DFT results

With DFT-HSE06, we obtain for V2Ba2Se2OF2 (space group I4/mmm, no. 139) (uniaxially strained by +1.5% along [100], zero transverse strain) (remark: not the ground state) a net moment of 0.67 μB/atom.
Calculations on FeRhCoSi (iron rhodium cobalt silicide) (space group F-43m, no. 216) (uniaxially strained by -1% along [001]) with r2SCAN+rVV10 yield a net moment of 1.39 μB/atom.
Calculations on Ni3Zn (space group Pm-3m) with DFT-r2SCAN yield a net moment of 0.36 μB/atom.
Calculations on the Sr-Ni-Mn compound SrNiMn2 (space group R3m, no. 160) with DFT-HSE06 (remark: not the ground state) yield a net moment of 2.33 μB/atom.
With DFT-PBEsol, we obtain for MnZn3Te4 (manganese zinc telluride) (space group P-42m, no. 111) (+0.8% (110) biaxial strain) a net moment of 0.00 μB/atom.
Calculations on SrMgCo2Si2 (strontium magnesium cobalt silicide) (space group P-3m1, no. 164) with DFT-r2SCAN yield a net moment of 0.18 μB/atom.
With WC, we obtain for θ-MnN (uniaxially strained by +3% along [110]) a net moment of 0.00 μB/atom.
With BLYP, we obtain for CoPt5Fe2 (space group I4/mmm) a net moment of 1.22 μB/atom.
With r2SCAN+rVV10, we obtain for CdI2-type VI2 a net moment of 1.00 μB/atom.
With optB86b-vdW+SOC, we obtain for TiNiCo5 (space group P4/mmm) a net moment of 1.05 μB/atom.
With DFT (LDA), we obtain for VSe2 (vanadium selenide) (space group R3m, no. 160) (at 1 GPa) a net moment of 0.16 μB/atom.
With BEEF-vdW, we obtain for the Ti-Rh-Cu-Ga compound TiRhCuGa (space group F-43m, no. 216) (at the lattice parameters of TiRhCuSn) a net moment of 0.00 μB/atom.
With HSEsol, we obtain for antiperovskite AlGd3C (-3.6% biaxial strain parallel to (001), zero out-of-plane strain) a net moment of 4.24 μB/atom.
With DFT-PBEsol, we obtain for Ba2MgReO6 (barium magnesium rhenium oxide) (space group Fm-3m, no. 225) a net moment of 0.06 μB/atom. In the lab, it shows a saturation moment per atom of 0.0307 μB (2 K, magnetometry at 7 T along the easy [110] axis).
Calculations on La2Co2GeSi (space group P4mm) with DFT-HSE06 (remark: doubtful: it relaxed to a cell whose proportions differ from the given one's by over 8%) yield a net moment of 0.62 μB/atom.
Calculations on Sc5Co4Ni (space group P4/mmm) with DFT-PBEsol yield a net moment of 0.04 μB/atom.